Simulation summary

r2SCAN predicts that Ir2Ca3O9 (No. 167) has a computed band gap of 0.92 eV.
r2SCAN gives the (10-10) surface of La2Au6Sn (P-3m1) (slab: large) an adsorption energy of COOH by r2SCAN of -1.17 eV, an adsorption energy of HCOO by r2SCAN of -2.52 eV and an adsorption energy of COOH less that of HCOO by r2SCAN of 1.350 eV.
r2SCAN predicts that interstitial H (H_i) in Ga12Pt7Sr2 (No. 174) has a binding energy of one added H atom of -0.18 eV, a volume that one added H atom takes up of 4.8 Å³ and a change of the cell's net moment with one H atom added of 0.00 μB.
HSE06+D3 gives Mg4Te3S (No. 121) a computed band gap of 3.15 eV.
r2SCAN gives interstitial C in Ni13Pd2 (P-1) a binding energy of one added C atom of -0.62 eV, a volume that one added C atom takes up of 4.6 Å³ and a change of the cell's net moment with one C atom added of -2.84 μB.
r2SCAN gives cadmium tin phosphide chalcopyrite an elongation of the equilibrium shape of 1.02, a flatness of the equilibrium shape of 1, a share of the equilibrium shape on its main form of face of 28 %, a mean surface energy of the equilibrium shape of 0.72 J/m², a formation energy of a 5 nm particle of -0.036 eV per atom and a sphericity of the equilibrium shape of 0.97.
r2SCAN gives CoV3 (No. 225) a volume of 12.4 Å³/atom.
G0W0 with the Wannier-Mott model (from r2SCAN) predicts that TiMgN2 (No. 166) (remark: estimated for the indirect exciton, with the direct one at 2.52 eV, and with the binding by the Wannier-Mott model) has a computed optical gap by G0W0 and the Bethe-Salpeter equation of 1.33 eV.
r2SCAN gives Sc2BaS4 (No. 62) (remark: no self-trapped carrier was found) a hole self-trapping energy of 0.00 eV.
r2SCAN gives In3Se2S2 (C2/m) a volume of 25.1 Å³/atom.
r2SCANh gives iron(II) oxide (No. 15) a computed least direct gap of 1.81 eV and a density of 5.95 g/cm³. When FeO (wüstite, NaCl type, Fm-3m) is measured, the density is 5.7 g/cm³ (iron-deficient Fe1-xO).
r2SCAN with the RPA's correction gives GaCu3 (No. 59) a mean energy of a set of vacancies with the RPA's correction of 0.92 eV.
r2SCAN predicts that a (111)-oriented Al2ZnNb surface (No. 123) has a surface energy of 1.26 J/m2.
r2SCAN predicts that Al11La (No. 141) has a formation energy of -0.12 eV/atom.
r2SCAN+U predicts that NaPr2MnTi2O9 (P1) (remark: 4f levels left out) has a computed least direct gap of 1.13 eV.
r2SCAN predicts that ZnGaON (Pmc21) has a density of 5.86 g/cm³, an energy above competing phases of 76 meV/atom and a cohesive energy of 4.06 eV/atom.
r2SCAN gives a (01-18)-oriented Ag2ZnC2O6 surface (No. 148) a surface energy of 0.38 J/m2.
r2SCAN+rVV10 predicts that IrUGe (No. 62) has a largest atomic moment of 1.90 μB, a magnetisation of 0.00 T, a size of the spin polarisation at Fermi level of 0.00 % and a lead of parallel spins over the best other order of -48 meV per magnetic atom. In the lab, it shows an ordered moment of 0.36 μB (TiNiSi type, single crystal, for U, neutron diffraction).
r2SCAN gives a (110)-oriented Al9Mg3O15N surface (No. 6) a surface energy of 1.67 J/m2.
r2SCAN+rVV10 gives ZnCd24Hg7Se32 (No. 215) a density of 6.13 g/cm³, an energy above competing phases of 9 meV/atom and a cohesive energy of 2.56 eV/atom.
r2SCAN predicts that KSbS2 (No. 15) has a bulk modulus of 19 GPa.
r2SCAN+rVV10 gives Tm2CaTe4 (No. 10) a formation energy of -1.71 eV/atom.
r2SCAN+rVV10 gives Bi3GeSe6 (Cmc21) a bulk modulus of 42 GPa.
HSEsol predicts that SnGa4Sb2Se (No. 121) has a computed band gap of 0.69 eV.
r2SCAN predicts that a (201)-oriented ZnPt5Mn2 surface (No. 55) has a work function of 4.98 eV.
DD-r2SCANH with spin-orbit coupling predicts that MgGeP2 (I-42d) has an excess of the least direct gap over the band gap by DD-r2SCANH of 0.00 eV.
r2SCAN+U predicts that a (100)-oriented MnTbO4 surface (No. 141) has a surface energy of 0.61 J/m2.
r2SCANh gives 3R-copper gallium oxide a computed least direct gap of 3.35 eV, a density of 6.34 g/cm³ and an energy above competing phases of -20 meV/atom. Measurements on it find a density of 6.034 g/cm³ (X-ray). Measurements on CuGaO2 (Pna21) find a band gap of 1.47 eV (powder, diffuse reflectance absorption edge).
r2SCAN gives a (110)-oriented ZnAg2SiTe4 surface (No. 121) (remark: on (110), next to Te and Zn) a barrier to splitting gaseous H2 in r2SCAN of 0.89 eV, a barrier to splitting adsorbed H2 in r2SCAN of 0.97 eV and a transition-state energy for splitting H2 in r2SCAN of 0.89 eV.
HSE06 gives NbLi7O6 (No. 1) a computed band gap of 5.43 eV.
r2SCAN predicts that the (102) surface of NdRh2P2 (P4/nmm) has a work function of 3.94 eV.
DD-RSH-CAM with spin-orbit coupling predicts that α-mercurous molybdate has a computed excess of the least direct gap over the band gap by DD-RSH-CAM of 0.07 eV.